DFT results

Crystal, Space group, System, experiment, Method, Remark, Result
La4Rh2Cu3Au, Cm, +2% equibiaxial strain in (001), -, DFT (PBEsol), -, a-axis lattice constant 10.43 Å; unit-cell edge length b 4.097 Å; length of lattice vector c 11.10 Å; density 8.629 g/cm^3; average distance from each atom to its closest neighbor 2.706 Å; distance from lanthanum to the closest atom in its first coordination shell 2.861 Å
Hf3Bi2Sb, Cmcm, -, -, HSE06 hybrid DFT, -, average DOS within approximately ±0.4 eV of the Fermi level 0.405 states/eV per atom
Sn2In2Te5, P-3m1, -, -, r²SCAN+rVV10, -, density 6.422 g/cm^3; average distance from each atom to its closest neighbor 3.014 Å; a-axis lattice constant 4.351 Å; length of lattice vector c 17.43 Å; mean In-site bond distance (CN = 6) 3.046 Å
Cs3Cu2I, P4/mmm, -, -, MACE-MPA-0+D3(BJ) (machine-learned potential), -, enthalpy of formation -0.21 eV/atom
Mg2PN3, Cmc21, -0.75% strain applied along the [001] axis, unstrained Mg2PN3 (Cmc21): volume = 10.87 Å³/atom (diffraction), HSE06 hybrid DFT, -, cell volume per atom 10.7 Å³/atom
C4H5BrN2O, P-1, 2 GPa, -, PET-OMat-S+D3(BJ) (machine-learned potential), -, softest optical mode frequency at q = 0 (negative if unstable) 61.50 cm-1
AgCdHgBSe4, I-4, +1% strain applied along the [100] axis, -, DFT (PBEsol), doubtful: the gap is so narrow that the bands may be crossed or inverted, theoretical Eg (direct) 0.041 eV
CaSiF6, R-3, -, -, r2SCAN meta-GGA, doubtful: it relaxed to a cell whose proportions differ from the given one's by over 8%, cell volume per atom 13.2 Å³/atom
LiFeSe2, R-3m, -, -, PET-OMat-S (machine-learned potential), -, enthalpy of formation -0.52 eV/atom
Cr2Co3, I4/mmm, 20 GPa, -, DFT (PBEsol), -, a-axis lattice constant 2.392 Å; length of lattice vector c 16.97 Å; density 9.606 g/cm^3; average distance from each atom to its closest neighbor 2.389 Å; distance from chromium to the closest atom in its first coordination shell 2.392 Å; maximum distance from Cr to its first-shell neighbors 2.402 Å
IrFeZn6, Pmm2, -, -, DFT-LDA, not the ground state, magnetic moment per atom 0.23 μ_B/atom
C2H5NO2, P31, 4 GPa, C2H5NO2 (P31) at ambient pressure: optical gap = 4.86 eV (UV-vis transmission), r²SCAN+rVV10, -, theoretical Eg (direct) 5.466 eV
TiNb2Si2, P4/mbm, -, -, PET-OMat-S (machine-learned potential), -, softest optical mode frequency at q = 0 (negative if unstable) 130.6 cm-1
ordered Mg0.25Hg0.5Zn0.25Te, R3m, "ordered, space group R3m, 10% unlike pairs", -, HSE06 hybrid DFT, -, theoretical band gap Eg 0.63 eV
MnP-type IrSi, -, +4.5% strain applied along the [010] axis, -, LAK, -, average DOS within approximately ±0.2 eV of the Fermi level 0.488 states/eV per atom
Rh7Sn3, C2/m, -1.5% strain applied along the [010] axis, -, DFT (PBEsol), -, average DOS within approximately ±0.2 eV of the Fermi level 0.651 states/eV per atom; strain energy per atom 1.961 meV atom⁻¹; longitudinal stress in uniaxial tension (+) or compression (−) -2.585 GPa